As measured, unstrained ZrTe (P-6m2) has a volume of 23.63 Å³/atom (diffraction).
Q: What does DFT-LDA give for ZrTe [P-6m2] (+0.75% biaxial strain in the (0001) plane)?
A: The volume is 23.2 Å³/atom.

Q: What does SevenNet-0 (machine-learned potential) give for Co5Cu [P-6m2] (under biaxial strain of -1.5% in the (0001) plane)?
A: The volume is 10.8 Å³/atom.